| Formula | Symmetry | System | Functional | Remark | Result | observed |
|---|---|---|---|---|---|---|
| ReTe2Cl12 | P-1 | - | r2SCAN+rVV10 | - | magnetization M 0.0 μB/atom | - |
| ScVGe | I4/mmm | - | r²SCAN | - | magnetization M 0.0 μB/atom | - |
| ScNiSi2 (131) | Cmcm | without spin polarization | r²SCAN | - | work function 4.3 eV | - |
| ordered Ba0.5Ca0.5Be2P2 | Cmmm | - | diffusion Monte Carlo on cohesion (with LDA's fixed nodes, against r2SCAN) | - | diffusion Monte Carlo correction to the cohesive energy -0.25 eV per atom | - |
| Mg3VN2Se2 | P21/c | - | r2SCAN+rVV10 | - | cell volume per atom 16 Å³ per atom | - |
| MoBr3 (molybdenum tribromide) | Fddd | transition: Néel | r2SCAN+U+rVV10 fit to orders, Monte Carlo | - | T_N (fit to magnetic configurations) 20 K | - |
| Ca2TiO4 | Pnma | without spin polarization | r²SCAN | - | formation enthalpy -3.4 eV per atom | - |
| Pd6Bi | R-3m | - | r²SCAN | - | density 12.38 g cm⁻³; energy of cohesion 3.97 eV per atom; Fermi-level density of states 0.499 per eV per atom | - |
| Na2CrMoO4 | P2/m | - | r2SCAN+U | - | magnetization M 0.0 μB/atom | - |
| Ca3CuNi2N3 | Cccm | double counting: fixed, bands: r2scan, kelvin: 600 | r2SCAN+DMFT at 600 K with a fixed double counting | - | DMFT magnetic-ion character of the band-edge states (lesser of the two edge values, 0 if there is no gap or a broad band defines it) 0.00 % | - |
| cubic cesium hexabromostannate | - | - | HSE | - | computed energy gap 2.4 eV | - |
| HfB12 | Fm-3m | - | r²SCAN | - | magnetization M 0.0 μB/atom | - |
| Sr2Ru2O7 | Ima2 | - | r²SCAN | - | modulus of rigidity 81 GPa; Young's modulus (Y) 207 GPa | - |
| Co6InN3 | Cmmm | - | r²SCAN | the magnetic order is undecided | largest atomic magnetic moment 1.95 Bohr magnetons; saturation magnetic polarisation Js 0.72 T; abs(P(EF)) 54 %; ferromagnetic stabilization energy relative to the lowest competing magnetic order 0.0 meV per magnetic atom | - |
| TeO2 (tellurium dioxide) | Pbcn | - | r²SCAN | - | computed energy gap 3.7 eV | TeO2 (P41212): band gap 3.58 eV (powder, 295 K, diffuse reflectance) |
| LaTaN2S | P4mm | - | r2SCAN+D4 | - | magnetization M 0.0 μB/atom | - |
| AgSbO3 (silver antimonate) | C2/m | - | the RPA on formation and cohesion (on r2SCAN's orbitals) | - | ΔEf^RPA -1.15 eV per atom; RPA atomization energy per atom 3.72 eV per atom | - |
| Fe2Cr2O9 | C2/m | - | r2SCAN+U+rVV10 | - | bulk elastic modulus 63 GPa | - |
| BiInNbTe5 | P1 | - | r2SCAN+rVV10 | - | cell volume per atom 33 Å³ per atom | - |
| Cu3VO4 | C2/c | - | r²SCAN | - | magnetization M 0.0 μB/atom | - |
| Ti3Mn3Sn2 | Pn-3m | double counting: fixed, bands: r2scan, kelvin: 600 | r2SCAN+DMFT at 600 K with a fixed double counting | - | DMFT magnetic-ion character of the band-edge states (lesser of the two edge values, 0 if there is no gap or a broad band defines it) 0.00 % | - |
| K2NiC25N(PF6)F4 | P1 | - | r2SCAN+rVV10 | - | density 2.19 g cm⁻³; decomposition energy (negative if stable) 93 meV/atom; energy of cohesion 6.34 eV per atom; Fermi-level density of states 0.10 per eV per atom | - |
| LuSc3O6 | Ia-3 | - | r²SCAN | - | magnetization M 0.0 μB/atom | - |
| HfMoFe4Ga2 | P4/mmm | - | r²SCAN | - | modulus of rigidity 84 GPa; Young's modulus (Y) 211 GPa | - |
| CaSc5Mn3 | P21/m | - | r²SCAN | - | density 3.46 g cm⁻³; decomposition energy (negative if stable) 70 meV/atom; energy of cohesion 3.54 eV per atom; Fermi-level density of states 0.74 per eV per atom | - |
| V12Cu3Ga5N4 (2-1-13) | R3 | - | r²SCAN | - | specific surface energy 2.6 J/m^2 | - |
| Cr3Al2C | P4132 | - | r²SCAN | - | density 5.07 g cm⁻³; decomposition energy (negative if stable) 81 meV/atom; energy of cohesion 4.28 eV per atom; Fermi-level density of states 0.33 per eV per atom | - |
| Fe2AlSn | P4/nmm | - | r²SCAN | the magnetic order is undecided | largest atomic magnetic moment 2.64 Bohr magnetons; saturation magnetic polarisation Js 0.87 T; abs(P(EF)) 10 %; ferromagnetic stabilization energy relative to the lowest competing magnetic order 0.0 meV per magnetic atom | - |
| CuSc2O4 | C2/c | - | r2SCAN+rVV10 | - | magnetization M 0.0 μB/atom | - |
| BiZn2RhO5 | Pmmm | - | r2SCAN+rVV10 | - | formation enthalpy -1.2 eV per atom | - |
| LiPd4Be3 | Im-3m | - | r²SCAN | - | cell volume per atom 11 Å³ per atom | - |
| KTaO3 | Pm-3m | (210) surface | r²SCAN | - | specific surface energy 1.2 J/m^2 | - |